| Compound | Space group | System | Theory | Volume [Å³ per atom] | measured |
|---|---|---|---|---|---|
| orthorhombic Ni-Cu-Ga compound NiCuGa | Amm2 | - | SevenNet-l3i5 (machine-learned potential) | 14.4 | - |
| monoclinic scandium gallium copper oxide (Sc2GaCu3O6) | C2/m | - | PET-MAD-S 1.6 (machine-learned potential) | 12.1 | - |
| monoclinic NbTiCN | P2/m | - | hybrid DFT (HSE06) | 10.2 | - |
| tetragonal CsCd4P2As | P4/mmm | - | SG4 | 25.8 | - |
| rhombohedral cesium thallium fluoride (Cs3TlF4) | R3m | (0001) plane strained biaxially by +2% | DFT (r2SCAN) | 26.8 | - |
| B2PSb | R3m | +1% uniaxial strain along [0001] | DFT (r2SCAN) | 15.0 | - |
| ScPtAgIn | F-43m | - | DFT (PBEsol) | 17.8 | - |
| orthorhombic strontium platinum zinc silicide (SrPtZnSi2) | F222 | - | vdW-DF | 19.7 | - |
| rhombohedral Ga4PN3 | R3m | - | PET-MAD-S 1.6 (machine-learned potential) | 13.3 | - |
| rhombohedral zinc gallium aluminum oxide (Zn2GaAl3O8) | R-3m | (0001) plane strained biaxially by -1.2% | PET-MAD-S 1.6 (machine-learned potential) | 9.5 | - |
| MAX-phase V2CGe | - | - | SevenNet-l3i5 (machine-learned potential) | 12.0 | - |
| tetragonal calcium iridium gallium silicide (Ca2Ir2GaSi) | P4mm | - | WC | 20.1 | - |
| Rb2MnCl4Br2 | I4/mmm | - | PBEsol+U | 27.7 | - |
| monoclinic Mg2Cd2Sn2Se5S | Cm | - | DFT (PBEsol) | 22.6 | - |
| Sr2CaZn3 | P4/mmm | - | DFT (PBEsol) | 26.4 | - |
| CuPSe | Pmn21 | - | MACE-MPA-0 (machine-learned potential) | 18.0 | - |
| tetragonal iron aluminum gallium germanide (Fe4AlGa3Ge4) | I4mm | - | hybrid DFT (HSE06) | 14.0 | - |
| orthorhombic calcium magnesium germanide (CaMgGe3) | Pmn21 | - | DFT (r2SCAN) | 24.5 | - |
| Rh4PtAl5 | P4/mmm | - | DFT (PBEsol) | 13.4 | - |
| tetragonal Au-In-Bi compound Au3InBi2 | I4/mmm | - | DFT (r2SCAN) | 24.8 | - |
| NiRh3Al8 | Pm-3m | - | DFT (r2SCAN) | 16.1 | - |
| orthorhombic indium aluminum nitride (InAl2N3) | Imm2 | - | r²SCAN+D3(BJ) | 11.8 | - |
| rhombohedral Ti3SeS5 | R3 | - | HSE06+D3(BJ) | 18.3 | - |
| TiIrRuCu | Pmmm | - | DFT (PBEsol) | 13.3 | - |
| rhombohedral barium scandium bismuth oxide (Ba2ScBiO6) | R-3 | (0001) plane strained biaxially by +1% | SevenNet-0 (machine-learned potential) | 15.5 | - |
| In3Ga4NAs6 | Cm | - | HISS | 22.5 | - |
| Ti3Ta2NbCu3Ru3 | Cmm2 | - | DFT (PBEsol) | 14.5 | - |
| Ba4SrTe5 | R-3m | +3.6% uniaxial strain along [0001] | DFT (r2SCAN) | 43.3 | - |
| BaScSn | P4/nmm | - | revTPSS | 33.6 | - |
| orthorhombic beryllium zinc selenide (BeZnSe2) | Pmn21 | - | DFT (PBEsol) | 19.4 | - |
| hexagonal yttrium palladium aluminum silicide (Y3PdAl3Si2) | P-62m | - | PET-OMat-S (machine-learned potential) | 19.5 | - |
| Nb3Rh | Pm-3n | +0.75% biaxial strain in the (001) plane | AM05 | 16.9 | unstrained Nb3Rh (Pm-3n): volume = 16.73 Å³/atom (diffraction) |